Simulation summary

CaAuSb (P63/mmc, hexagonal) by PET-OMAD-S (machine-learned potential) -> volume per atom 24.7 Å³ per atom; vs experiment: volume = 23.85 Å³/atom (diffraction)
KO3Br (R3m, rhombohedral) by PET-OMat-S (machine-learned potential) (remark: doubtful: it relaxed to a cell whose proportions differ from the given one's by over 8%) -> volume per atom 18.9 Å³ per atom; vs experiment: volume = 16.95 Å³/atom (diffraction)